Computed values

3R-MoS<sub>2</sub> by vdW-DF-C09 -> lowest zone-centre optic mode frequency (negative when imaginary) 286.0 cm^-1
NaInS<sub>2</sub> [#166] by GGA-PBEsol -> calculated minimum direct band gap 2.004 eV
CaIrO<sub>3</sub> [#63] by r²SCAN -> a 3.186 Å, lattice parameter b 9.794 Å, c 7.298 Å, D<sub>calc</sub> 8.174 g/cm^3, average nearest-neighbor distance ⟨d<sub>NN</sub>⟩ 2.079 Å; vs lab value: a = 3.146, b = 9.864, c = 7.299 Å (powder X-ray diffraction, on the paper's own axes)
CrTaTe4 (chromium tantalum telluride), atomically thin sheet by HSEsol (remark: doubtful: this k-mesh is coarse for a metal) -> work function 4.72 eV
SiGeAs<sub>2</sub>O [#4] by SevenNet-l3i5 (machine-learned potential) (remark: doubtful: it relaxed to a cell whose proportions differ from the given one's by over 8%; without LO-TO splitting) -> highest phonon wavenumber at q = 0 (without LO–TO splitting) 799 cm^-1
CoN2 [P-3m1], on the lattice of CoO2 by rev-vdW-DF2 -> D(E) averaged from about 0.2 eV below to about 0.2 eV above E<sub>F</sub> 1.120 states/eV per atom, average Fermi velocity 2.805 10⁵ m/s
VTaNbC3 [P3m1] by PET-OMat-S (machine-learned potential) -> C<sub>44</sub> 209.9 GPa, ν<sub>H</sub> 0.238, aggregate compressional wave velocity V<sub>P</sub> 7.527 km s⁻¹, S-wave velocity of the polycrystalline material 4.410 km s⁻¹, Debye characteristic temperature from elastic data 662.9 K
zinc blende TiN by revPBE -> cell volume per atom 12.3 Å³/atom; vs lab value: TiN (Fm-3m): volume 9.51 Å³/atom (diffraction)
TaCo<sub>2</sub> [#139], at 9 GPa by r²SCAN (remark: doubtful) -> cell volume per atom 12.8 Å³/atom; vs lab value: TaCo2 (Fd-3m) at ambient pressure: volume 12.59 Å³/atom (diffraction)
rock salt CdSe, started as Pnma by PBE+D3(BJ) -> K<sub>0</sub> 69 GPa; vs lab value: bulk modulus 74 GPa (6-coordinate, high-pressure phase)
half-Heusler MnPtSn [#216], +1% biaxial strain in the (111) plane by GGA-PBEsol -> D(E) averaged from about 0.2 eV below to about 0.2 eV above E<sub>F</sub> 0.622 states/eV per atom, average Fermi velocity 5.067 10⁵ m/s, spin polarisation in the vicinity of the Fermi level -21.22 %, maximum local spin moment 3.638 μB, strain energy 1.473 meV/atom, direction-averaged in-plane stress σ<sub>ip</sub> (positive for tension) 1.373 GPa; vs lab value: unstrained MnPtSn (cubic half-Heusler, F-43m): ordered moment 3.52 μB (for Mn, 2 K, powder neutron diffraction)
Ga<sub>5</sub>AlAs<sub>6</sub> [#8] by GGA-PBEsol -> reciprocal of the direction-averaged inverse hole effective mass 0.110 m₀
Fe<sub>6</sub>CoNi [#38] by PW91 -> magnetic moment per atom 2.20 μB/atom
CoNiAl<sub>2</sub> [#123], -1.2% biaxial strain in the (100) plane by PET-OMAD-S (machine-learned potential) -> lowest zone-centre optic mode frequency (negative when imaginary) 184.9 cm^-1
Ni<sub>2</sub>AuSn [#63], -1.2% biaxial strain in the (001) plane by GGA-PBEsol -> cell volume per atom 14.1 Å³/atom
Mg<sub>2</sub>GeZnO<sub>4</sub> [#99] by GGA-PBE -> enthalpy of formation -1.83 eV atom⁻¹
TaWMo<sub>2</sub>Se<sub>8</sub> [#25], +1% biaxial strain in the (010) plane by PBE+D3(BJ) (remark: doubtful) -> D(E) averaged from about 0.4 eV below to about 0.4 eV above E<sub>F</sub> 0.266 states/eV per atom
SrEuAl<sub>8</sub> [#65], -4.5% biaxial strain in the (001) plane, other dimensions held by GGA-PBE -> average nearest-neighbor distance ⟨d<sub>NN</sub>⟩ 2.666 Å, minimum first-shell coordination distance d<sub>min</sub> of Eu 3.217 Å, d<sub>max</sub> from Eu to its first coordination shell 3.430 Å
Lu<sub>2</sub>Pd<sub>2</sub>Sn [#127], on the lattice of Lu2Pd2Pb by GGA-PBEsol -> calculated band gap E<sub>g</sub> 0.00 eV
Ge<sub>4</sub>S<sub>3</sub>Se [#65] by GGA-PBEsol -> enthalpy of formation -0.26 eV atom⁻¹
SnSiAs<sub>2</sub> [#156] by DFT-LDA -> cell volume per atom 24.8 Å³/atom
LiAuS<sub>2</sub> [#58] by B3LYP -> calculated band gap E<sub>g</sub> 2.16 eV
Pt2Pd2GeNi [Pmmm], on the lattice of Pt2Pd2GeSi by GGA-PBEsol -> magnetic moment per atom 0.24 μB/atom
ZrTiO4 [I-4m2], +2% biaxial strain in the (001) plane, other dimensions held by DFT-LDA -> average electron effective mass 0.72 m₀